BaFe3O6 [No. 63]; r2SCAN+rVV10; formation energy from the elements -1.89 eV/atom
Tl2CuF4 [No. 12]; r2SCAN; volume per atom 16.8 Å3/atom
CsGeI3 [R3m]; HSE06; computed E_g 1.03 eV [lab value: band gap = 1.6 eV]
alpha-RuP4 [P21/c]; r2SCAN+rVV10; volume per atom 15.4 Å3/atom [lab value: RuP4 (P-1): volume = 15.44 Å³/atom (diffraction)]
CaSn(BO3)2 [R-3]; DD-r2SCANH with spin-orbit coupling; computed E_g 7.78 eV
MgSO4 [No. 121]; HSE06; computed E_g 7.23 eV
MnHg7O2 [No. 12]; r2SCAN; cohesive energy (E_coh) 1.77 eV/atom; total DOS at the Fermi energy 0.316 per eV per atom
P4O8 [No. 15]; PBE+D3; net spin moment 0.00 μB/atom
NaLi5(CO3)3 [P1]; the Bethe-Salpeter equation (on r2SCAN's bands); Bethe-Salpeter binding energy E_b of the first singlet exciton 3.394 eV; energy of the first non-dark singlet exciton relative to the lowest singlet 2308 meV; exciton singlet–triplet splitting 280.1 meV
TiGeTeSe2 [Pnma]; mBJ; computed mBJ band gap 0.10 eV
MnFeSiO4 [No. 74]; r2SCAN+U; volume per atom 10.2 Å3/atom
Ru2NbAl [No. 225]; PBE; net spin moment 0.00 μB/atom
ZnFeS2 [No. 156]; r2SCAN; net spin moment 0.00 μB/atom
Rb2O [No. 174]; an optimally tuned hybrid (PBE-based, with a spin-orbit correction); computed difference between the minimum direct gap and the fundamental gap with the optimally tuned hybrid functional 0.03 eV
LiSr2ReO6 [No. 87]; r2SCAN; volume per atom 12.2 Å3/atom
KMnBr3 [No. 62]; r2SCAN+U+rVV10; volume per atom 28.6 Å3/atom
Cs2PbZnF6 [Fm-3m]; r2SCAN+rVV10; density 6.06 g cm⁻³; ΔE vs. competing phases -3 meV atom⁻¹; cohesive energy (E_coh) 3.95 eV/atom
RhCu2 [I4/mmm]; r2SCAN; formation energy from the elements 0.07 eV/atom
Ca2CoO4 [No. 62]; r2SCAN+U; net spin moment 0.00 μB/atom
RhSbP [P21/c]; HSE06; computed smallest valence-to-conduction band separation at the same k-point 0.83 eV
chalcopyrite AgInSe2 [I-42d]; HSEsol; computed E_g 0.85 eV [lab value: band gap = 1.23 eV (chalcopyrite)]
KRhHg3 [No. 221]; r2SCAN; net spin moment 0.00 μB/atom
Cd(OH)2 [Pmn21], pH: 7; a Pourbaix diagram (r2SCAN+D4, with tabulated energies of ions and oxides); Pourbaix decomposition energy at pH 7 and 1.23 V 0.09 eV/atom; fraction of non-O, non-H atoms dissolved or released as gas at pH 7 and 1.23 V 100 %; volume of O-bearing solid corrosion products normalized to the volume of material consumed (pH 7, 1.23 V) 0.0
SrZn2SbAs [No. 156]; r2SCAN; density 5.56 g cm⁻³; ΔE vs. competing phases 24 meV atom⁻¹; cohesive energy (E_coh) 2.72 eV/atom